Simulation summary

When AgInO2 (R-3m) is measured, the smallest direct gap is 3.0 eV (3-layer polytype, powder, diffuse reflectance). Within HSE06 hybrid DFT, delafossite silver indium oxide (space group #166) is found to have a calculated minimum direct band gap of 2.53 eV.